DFT results

As measured, Na3VB6O13 (P212121) has a volume of 10.77 Å³/atom (273 K, diffraction). We ran BEEF-vdW on Na$_3$VB$_6$O$_{13}$ (P2$_1$2$_1$2$_1$) (remark: it relaxed far from the starting structure) and found that its atomic volume is 11.2 A^3/atom. When Sc$_3$CrO$_6$ (R$\bar{3}$) is calculated with r²SCAN+D4, the atomic volume is 11.2 A^3/atom. When B20 RuGe is calculated with vdW-DF2, the atomic volume is 16.3 A^3/atom. In the lab, Lu (P63/mmc) shows a volume of 29.69 Å³/atom (diffraction). When hcp lutetium is calculated with vdW-DF2, the atomic volume is 30.1 A^3/atom. Measurements on Yb2CdS4 (Fd-3m) find a volume of 24.24 Å³/atom (diffraction). When Yb$_2$CdS$_4$ (Fd$\bar{3}$m) is calculated with PBE0, the atomic volume is 24.6 A^3/atom. In the lab, NaAl11O17 (P63/mmc) shows a volume of 10.53 Å³/atom (diffraction). When diaoyudaoite (sodium beta-alumina) is calculated with DFT-PBEsol, the atomic volume is 10.6 A^3/atom. Measurements on Bi2Ga4O9 (Pbam) find a volume of 11.97 Å³/atom (293 K, diffraction). When mullite-type Bi$_2$Ga$_4$O$_9$ is calculated with DFT-PBE, the atomic volume is 13.6 A^3/atom. Measurements on GdAs (Fm-3m) find a volume of 25.08 Å³/atom (diffraction). When GdAs (Fm-3m) is calculated with B3LYP, the atomic volume is 26.5 A^3/atom. Measurements on K2Au2SnS4 (P-1) find a volume of 26.85 Å³/atom (diffraction). When K$_2$Au$_2$SnS$_4$ (P$\bar{1}$) is calculated with optB88-vdW, the atomic volume is 27.1 A^3/atom. Experiment gives Zn3P2S8 (P-4n2) a volume of 21.31 Å³/atom (diffraction). We ran OFR2 on Zn$_3$P$_2$S$_8$ (P$\bar{4}$n2) and found that its atomic volume is 20.9 A^3/atom. When Mg3Sb2 (P-3m1) is measured, the volume is 26.18 Å³/atom (diffraction). When α-magnesium antimonide is calculated with r²SCAN+D4, the atomic volume is 25.9 A^3/atom. As measured, HgIn2Te4 (I-4) has a volume of 33.81 Å³/atom (diffraction). We ran r²SCAN0 on defect stannite HgIn$_2$Te$_4$ and found that its atomic volume is 35.5 A^3/atom. In experiments on KN3 (I4/mcm), the volume is 16.62 Å³/atom (diffraction). When tetragonal potassium azide is calculated with DFT-HSE06, the atomic volume is 17.0 A^3/atom. Experimentally, PtTe (R-3m) has a volume of 22.65 Å³/atom (diffraction). We ran HSE06+D3 on PtTe (R-3m) and found that its atomic volume is 21.3 A^3/atom. When Heusler Ru$_2$MnGe is calculated with optB88-vdW, the atomic volume is 13.5 A^3/atom. Experimentally, Bi12GeO20 (I23) has a volume of 15.82 Å³/atom (diffraction). We ran RPBE on sillenite-type Bi$_{12}$GeO$_{20}$ and found that its atomic volume is 17.6 A^3/atom. Experimentally, GeI2 (P-6m2) has a volume of 32.94 Å³/atom (diffraction). We ran optB86b-vdW on CdI2-type germanium diiodide (P$\bar{3}$m1) and found that its atomic volume is 35.5 A^3/atom. When Re2P (Pnma) is measured, the volume is 13.62 Å³/atom (diffraction). When Re$_2$P (Pnma) is calculated with HSE06+D3, the atomic volume is 13.0 A^3/atom. When half-Heusler LiCdP (F$\bar{4}$3m) is calculated with revPBE+D3, the atomic volume is 17.7 A^3/atom. In experiments on CePt (Cmcm), the volume is 23.78 Å³/atom (diffraction). We ran RPBE on CePt (Cmcm) and found that its atomic volume is 24.4 A^3/atom. In the lab, NiS2 (Pa-3) shows a volume of 15.32 Å³/atom (295 K, diffraction). When pyrite-type nickel disulfide (Pa$\bar{3}$) is calculated with PBE+D3 (remark: D3 may have made this false), the atomic volume is 14.3 A^3/atom. Experiment gives CoCr2O4 (Fd-3m) a volume of 10.34 Å³/atom (diffraction). When spinel cobalt chromite (Fd$\bar{3}$m) is calculated with DFT-PBE, the atomic volume is 10.4 A^3/atom. When NaAsSe2 (Pbca) is measured, the volume is 26.13 Å³/atom (diffraction). We ran DFT-PBE on NaAsSe$_2$ (Pbca) and found that its atomic volume is 28.0 A^3/atom. As measured, ZnS (F-43m) has a volume of 19.84 Å³/atom (diffraction). When zinc-blende ZnS is calculated with PBE+D3, the atomic volume is 19.4 A^3/atom. We ran r²SCAN+D4 on Re4Si7 (Cm) and found that its atomic volume is 13.6 A^3/atom. In the lab, Tl2CeP2S7 (P21/c) shows a volume of 25.06 Å³/atom (175 K, diffraction). When Tl$_2$CeP$_2$S$_7$ (P2$_1$/c) is calculated with BLYP (remark: it relaxed far from the starting structure), the atomic volume is 32.3 A^3/atom. When C14 ScMn2 (P63/mmc) is calculated with r²SCAN0, the atomic volume is 20.2 A^3/atom. We ran DFT-PBEsol on MnGa$_4$ (Im$\bar{3}$m) and found that its atomic volume is 16.7 A^3/atom. Measurements on FeCr2O4 (Fd-3m) find a volume of 10.50 Å³/atom (diffraction). When FeCr2O4 (Fd-3m) is calculated with DFT-PBEsol, the atomic volume is 10.1 A^3/atom. When Ba3MgNb2O9 (P-3m1) is measured, the volume is 13.65 Å³/atom (diffraction). We ran r²SCAN+D3 on barium magnesium niobate (P$\bar{3}$m1) and found that its atomic volume is 13.6 A^3/atom. In the lab, HoAu2 (I4/mmm) shows a volume of 20.15 Å³/atom (diffraction). When HoAu2 (I4/mmm) is calculated with MS2, the atomic volume is 19.9 A^3/atom. In the lab, KY(TeO3)2 (Pnma) shows a volume of 17.39 Å³/atom (298 K, diffraction). We ran rev-vdW-DF2 on KY(TeO$_3$)$_2$ (Pnma) and found that its atomic volume is 17.2 A^3/atom.